{"compound": "GaGeSb", "space_group": "#166", "system": "(10-11) face, 14.5 Å film", "method": "r²SCAN", "surface energy γ [J/m²]": 0.7}
{"compound": "Pt2SnTiSe8", "space_group": "#12", "system": "neutral interstitial Sn (Sn_i), 24-atom cell", "method": "rVV10", "remark": "doubtful: it relaxed to a cell whose proportions differ from the given one's by over 8%", "near-Fermi-level density of states (DOS, window half-width ≈ 0.4 eV) [states/eV per atom]": 0.295}
{"compound": "In7AlSb8", "space_group": "Amm2", "method": "HSE", "calculated largest E_g near the Fermi energy [eV]": 0.477, "calculated energy gap between occupied and unoccupied states [eV]": 0.477}
{"compound": "Ni2Hf3Si2Ge2", "space_group": "#8", "method": "PET-OMat-S (machine-learned potential)", "Voigt–Reuss–Hill shear modulus [GPa]": 53.60, "Young's modulus E in the Hill approximation [GPa]": 143.6, "frequency of the highest optical mode at Γ in the computed cell [cm-1]": 425.4, "excess enthalpy over a mechanical mixture of C2/m Hf3Ni2Si4 and C2/m Hf3Ni2Ge4 [meV/atom]": 14.99, "Poisson's ratio (Hill)": 0.340, "polycrystalline longitudinal elastic wave velocity v_l [km/s]": 4.694}
{"compound": "AlAgCo2", "space_group": "#187", "system": "(11-20) face, 8.0 Å film", "method": "PET-OMat-S (machine-learned potential)", "surface energy γ [J/m²]": 1.3}
{"compound": "In4P3As", "system": "(11-20)-cut slab, about 10 Å thick ({110} on the underlying cubic axes), with N for the outermost As", "method": "PBEsol+D3(BJ)", "calculated smallest valence-to-conduction band gap at the same k-point [eV]": 0.823}
{"compound": "SnHf2Se6", "system": "Pb atom occupying a Sn lattice site (Pb_Sn) in a sheet, 1 in 4", "method": "HSE", "EA [eV]": 5.8}
{"compound": "Al3ZnBa", "space_group": "#119", "system": "(100) face, 8.9 Å film", "method": "r²SCAN", "⟨d_NN⟩ [Å]": 2.811, "film thickness (nucleus to nucleus) [Å]": 7.205, "shortest interatomic distance [Å]": 2.588}
{"compound": "La2RuPt3P4", "space_group": "P-4m2", "system": "neutral P interstitial, 30-atom cell", "method": "r²SCAN", "near-Fermi-level density of states (DOS, window half-width ≈ 0.4 eV) [states/eV per atom]": 0.341}
{"compound": "Pt3Pd13", "space_group": "Amm2", "system": "neutral Pd vacancy (site 6 of 7), 32-atom cell", "method": "r²SCAN", "near-Fermi-level density of states (DOS, window half-width ≈ 0.4 eV) [states/eV per atom]": 1.555}
{"compound": "ZnCa2N2", "space_group": "#139", "experiment": "volume = 16.26 Å³/atom (diffraction)", "method": "r²SCAN", "mean atomic volume [Å3/atom]": 16}
{"compound": "InRh2Ba", "space_group": "#194", "method": "r²SCAN", "formation energy [eV per atom]": -0.4}
{"compound": "Ru2BaGe2", "space_group": "#70", "system": "(100) face, 9.5 Å film", "method": "HSE", "remark": "doubtful: it includes the strain energy of another functional's geometry", "surface energy γ [J/m²]": 1.4}
{"compound": "Fe6Co6NiPd", "space_group": "Amm2", "method": "EAM (force field)", "mean atomic volume [Å3/atom]": 12}
{"compound": "FeMn2Hf3", "space_group": "#123", "system": "(110) face, 8.8 Å film", "method": "r²SCAN", "remark": "doubtful: it includes the strain energy of another functional's geometry", "surface energy γ [J/m²]": 1.9}
{"compound": "ScPd", "space_group": "Pm-3m", "system": "neutral O interstitial, 32-atom cell, Sc-rich", "method": "GGA-PBEsol", "defect formation energy [eV]": -3.7}
{"compound": "CuAu2", "space_group": "#62", "system": "(100) face, 8.3 Å film", "method": "BLYP", "WF [eV]": 4.6}
{"compound": "Cu2CdGeSSe3", "space_group": "Cm", "system": "(010) surface, 4.0 Å film", "method": "r²SCAN", "calculated smallest valence-to-conduction band gap at the same k-point [eV]": 1.981}
{"compound": "sanmartinite (zinc tungstate)", "system": "Co atom occupying a Zn lattice site (Co_Zn), 1 in 8", "method": "r2SCAN+rVV10", "calculated largest E_g near the Fermi energy [eV]": 1.677, "calculated energy gap between occupied and unoccupied states [eV]": 1.677}
{"compound": "MoWSe4", "space_group": "#187", "system": "neutral interstitial Mo (Mo_i), 24-atom cell", "method": "r2SCAN+rVV10", "maximum displacement of a host atom from its unrelaxed position [Å]": 0.142}
{"compound": "MgHfO3 (magnesium hafnate)", "space_group": "#148", "system": "(10-11) face, 8.7 Å film", "method": "GGA-PBEsol", "EA [eV]": 2.7}
{"compound": "In4CuAg2", "space_group": "#12", "method": "PET-MAD-S 1.6 (machine-learned potential)", "mean atomic volume [Å3/atom]": 21}
{"compound": "Ag2O3 (disilver trioxide)", "space_group": "#43", "system": "(110) face, 16.2 Å film", "method": "HSE", "EA [eV]": 6.1}
{"compound": "InGa2AsSb2", "space_group": "Imm2", "method": "HISS", "calculated smallest valence-to-conduction band gap at the same k-point [eV]": 0.928}